Computed values

Within r2SCAN+rVV10, O1-NiO2 in P-3m1 (started as C2/m) is found to have a density of 5.237 g/cm3, a mean nearest-neighbour (NN) spacing of 1.861 Å, an a of 2.779 Å, a lattice constant c of 4.299 Å and a minimum Ni–neighbor distance d<sub>min</sub> of 1.861 Å.
Ba2AcLaO4I2 in Cm was studied in HSE06, where its density equals 5.866 g/cm3, its mean nearest-neighbour (NN) spacing equals 2.661 Å, its a equals 12.30 Å, its lattice constant b equals 12.25 Å, its lattice constant c equals 7.810 Å and its ∠(a, c) of the conventional cell equals 112.9 degrees.
BaPtGe in P2<sub>1</sub>3 (-2% biaxial strain in the (001) plane) was studied in r2SCAN, where its density equals 8.723 g/cm3, its mean nearest-neighbour (NN) spacing equals 2.684 Å, its min. Ge–1NN distance equals 2.430 Å, its distance from Ge to its farthest first-shell neighbor equals 2.434 Å and its lattice strain Δd/d<sub>0</sub> of the (001) planes equals 2.577 %.
Within r2SCAN, ordered HgS<sub>0.25</sub>Se<sub>0.75</sub> in Amm2 is found to have a density of 7.731 g/cm3, a mean nearest-neighbour (NN) spacing of 2.626 Å, an a of 4.331 Å, a lattice constant b of 8.669 Å, a lattice constant c of 12.26 Å and a mean distance between the mercury site and the 4 closest atoms of 2.654 Å.
Within r2SCAN, InGaAl₈As₄Bi₆ in No. 6 is found to have a density of 5.638 g/cm3, a mean nearest-neighbour (NN) spacing of 2.584 Å, an a of 7.498 Å, a lattice constant b of 4.325 Å, a lattice constant c of 17.92 Å and a ∠(a, c) of the conventional cell of 97.98 degrees.
Ta<sub>4</sub>NbV<sub>3</sub>Fe<sub>4</sub> in P2/m was studied in r2SCAN, where its density equals 11.71 g/cm3, its mean nearest-neighbour (NN) spacing equals 2.528 Å, its a equals 4.945 Å, its lattice constant b equals 5.077 Å, its lattice constant c equals 6.737 Å and its ∠(a, c) of the conventional cell equals 90.15 degrees.
Within r2SCAN, SnPtS<sub>4</sub> in Imma is found to have a density of 5.501 g/cm3, a mean nearest-neighbour (NN) spacing of 2.426 Å, an a of 7.146 Å, a lattice constant b of 7.352 Å, a lattice constant c of 10.16 Å and a mean distance between the sulfur site and the 3 closest atoms of 2.484 Å.
Rb<sub>3</sub>CrTe<sub>4</sub> in I-43m (-1% biaxial strain in the (001) plane) was studied in r2SCAN, where its density equals 4.120 g/cm3, its mean nearest-neighbour (NN) spacing equals 2.912 Å, its min. Cr–1NN distance equals 2.526 Å, its distance from Cr to its farthest first-shell neighbor equals 2.526 Å and its lattice strain Δd/d<sub>0</sub> of the (001) planes equals 0.586 %.
Cd<sub>2</sub>SnGeSb<sub>4</sub> in Ama2 was studied in r2SCAN, where its density equals 5.574 g/cm3, its mean nearest-neighbour (NN) spacing equals 2.731 Å, its a equals 9.186 Å, its lattice constant b equals 9.124 Å, its lattice constant c equals 12.84 Å and its mean distance between the antimony site and the 4 closest atoms equals 2.797 Å.
Within r2SCAN, Sr2CaIrS6 in P21/c is found to have a density of 4.397 g/cm3, a mean nearest-neighbour (NN) spacing of 2.489 Å, an a of 5.704 Å, a lattice constant b of 7.669 Å, a lattice constant c of 11.47 Å and a ∠(a, c) of the conventional cell of 115.5 degrees.
Mo<sub>4</sub>Co<sub>3</sub>Pt<sub>3</sub> in P3m1 was studied in r2SCAN, where its density equals 13.25 g/cm3, its mean nearest-neighbour (NN) spacing equals 2.654 Å, its a equals 2.731 Å, its lattice constant c equals 22.23 Å and its mean distance between the platinum site and the 12 closest atoms equals 2.716 Å.
When CdSnAs2 (chalcopyrite, I-42d) is measured, the density is 5.72 g/cm³. Within r2SCAN, CdSnAs<sub>2</sub> in Ama2 is found to have a density of 5.540 g/cm3, a mean nearest-neighbour (NN) spacing of 2.608 Å, an a of 8.688 Å, a lattice constant b of 8.667 Å and a lattice constant c of 12.13 Å.
Hf₄NbWN₆ in No. 38 was studied in r2SCAN, where its density equals 13.33 g/cm3, its mean nearest-neighbour (NN) spacing equals 2.216 Å, its a equals 5.520 Å, its lattice constant b equals 9.182 Å, its lattice constant c equals 5.284 Å and its mean distance between the tungsten site and the 6 closest atoms equals 2.209 Å.
Within PBEsol, ScGaGe in Cmcm is found to have a density of 5.867 g/cm3, a mean nearest-neighbour (NN) spacing of 2.730 Å, an a of 3.933 Å, a lattice constant b of 9.838 Å, a lattice constant c of 5.480 Å and a mean distance between the gallium site and the 10 closest atoms of 2.804 Å.
Experimentally, HgS (F-43m) has a density of 7.712 g/cm³ (sphalerite, 298 K, X-ray density) and a = 5.85 Å (cF8). β-HgS was studied in r2SCAN+D3(BJ), where its density equals 7.495 g/cm3, its mean nearest-neighbour (NN) spacing equals 2.558 Å, its a equals 5.908 Å and its minimum Hg–neighbor distance d<sub>min</sub> equals 2.558 Å.
Experimentally, InF3 (hexagonal, R-3c) has a density of 4.39 g/cm³ (298 K). InF<sub>3</sub> in Pm-3m was studied in PBEsol, where its density equals 4.005 g/cm3, its mean nearest-neighbour (NN) spacing equals 2.073 Å, its a equals 4.145 Å and its mean distance between the indium site and the 6 closest atoms equals 2.073 Å.
BaPd2Zn5 in Immm was studied in r2SCAN, where its density equals 7.239 g/cm3, its mean nearest-neighbour (NN) spacing equals 2.632 Å, its a equals 4.146 Å, its lattice constant b equals 7.358 Å, its lattice constant c equals 10.18 Å and its mean first-shell distance at the Zn site equals 2.815 Å.
Within r2SCAN, Mo<sub>2</sub>TiSi<sub>2</sub>C<sub>5</sub> in P3m1 is found to have a density of 4.957 g/cm3, a mean nearest-neighbour (NN) spacing of 1.944 Å, an a of 3.150 Å, a lattice constant c of 13.88 Å and a mean distance between the molybdenum site and the 4 closest atoms of 2.044 Å.
Experiment gives HfS2 (P-3m1) a density of 6.03 g/cm³ (hexagonal, theoretical density) and a = 3.63, c = 5.86 Å (1T layered). Within r2SCAN+D3(BJ), 1T-HfS<sub>2</sub> is found to have a density of 6.054 g/cm3, a mean nearest-neighbour (NN) spacing of 2.534 Å, an a of 3.620 Å, a lattice constant c of 5.864 Å and a mean distance between the sulfur site and the 3 closest atoms of 2.534 Å.
Fe<sub>2</sub>Co<sub>2</sub>In in R-3m was studied in PBEsol, where its density equals 9.165 g/cm3, its mean nearest-neighbour (NN) spacing equals 2.438 Å, its a equals 4.088 Å, its lattice constant c equals 12.94 Å and its mean distance between the indium site and the 14 closest atoms equals 2.710 Å.
W4Ru3Co in I4/mmm was studied in r2SCAN, where its density equals 15.88 g/cm3, its mean nearest-neighbour (NN) spacing equals 2.699 Å, its a equals 3.896 Å, its lattice constant c equals 15.12 Å and its mean distance between the tungsten site and the 14 closest atoms equals 2.878 Å.
Within r2SCAN, ZrTaSiGe in Pmmm is found to have a density of 8.903 g/cm3, a mean nearest-neighbour (NN) spacing of 2.675 Å, an a of 3.755 Å, a lattice constant b of 3.811 Å, a lattice constant c of 4.859 Å and a mean distance between the tantalum site and the 12 closest atoms of 2.944 Å.
Within HSE06, ordered Mg<sub>0.25</sub>Cd<sub>0.75</sub>O in Cmmm (Imma order) is found to have a density of 7.251 g/cm3, a mean nearest-neighbour (NN) spacing of 2.249 Å, an a of 6.517 Å, a lattice constant b of 9.214 Å and a lattice constant c of 3.246 Å.
Y<sub>5</sub>S<sub>6</sub> in C2/m was studied in r2SCAN, where its density equals 4.212 g/cm3, its mean nearest-neighbour (NN) spacing equals 2.743 Å, its a equals 6.760 Å, its lattice constant b equals 11.70 Å, its lattice constant c equals 6.737 Å and its ∠(a, c) of the conventional cell equals 109.5 degrees.
Within r2SCAN, PbSi4C5 in Cm is found to have a density of 5.432 g/cm3, a mean nearest-neighbour (NN) spacing of 1.912 Å, an a of 10.62 Å, a lattice constant b of 3.189 Å, a lattice constant c of 7.864 Å and a ∠(a, c) of the conventional cell of 119.4 degrees.
Within r2SCAN, Cu2ZnPbSe4 in I-42m is found to have a density of 6.206 g/cm3, a mean nearest-neighbour (NN) spacing of 2.457 Å, an a of 5.788 Å, a lattice constant c of 11.43 Å and a mean distance between the lead site and the 4 closest atoms of 2.731 Å.
Within r2SCAN, V<sub>3</sub>O in I-42m is found to have a density of 6.260 g/cm3, a mean nearest-neighbour (NN) spacing of 2.096 Å, an a of 9.333 Å, a lattice constant c of 4.113 Å and a mean distance between the oxygen site and the 8 closest atoms of 2.253 Å.
ZrGeO4 in I-4m2 was studied in HSE06, where its density equals 5.122 g/cm3, its mean nearest-neighbour (NN) spacing equals 1.920 Å, its a equals 3.814 Å, its lattice constant c equals 10.15 Å and its mean distance between the zirconium site and the 6 closest atoms equals 2.071 Å.
Within PBEsol, LaDyCu<sub>2</sub>Si<sub>2</sub> in P-3m1 is found to have a density of 6.954 g/cm3, a mean nearest-neighbour (NN) spacing of 2.618 Å, an a of 4.148 Å, a lattice constant c of 7.765 Å and a mean distance between the dysprosium site and the 12 closest atoms of 2.987 Å.
Within PBEsol, Lu2CN2O2 in P-3m1 is found to have a density of 7.705 g/cm3, a mean nearest-neighbour (NN) spacing of 1.767 Å, an a of 3.608 Å, a lattice constant c of 8.068 Å and a mean distance between the lutetium site and the 7 closest atoms of 2.320 Å.
KCd<sub>2</sub>Ge<sub>2</sub>As<sub>3</sub> in R-3m was studied in r2SCAN, where its density equals 5.005 g/cm3, its mean nearest-neighbour (NN) spacing equals 2.777 Å, its a equals 4.619 Å, its lattice constant c equals 34.15 Å and its mean distance between the germanium site and the 3 closest atoms equals 2.737 Å.
Within r2SCAN, CdSrPBr in R3m is found to have a density of 4.431 g/cm3, a mean nearest-neighbour (NN) spacing of 2.834 Å, an a of 4.327 Å, a lattice constant c of 21.56 Å and a mean distance between the cadmium site and the 6 closest atoms of 3.072 Å.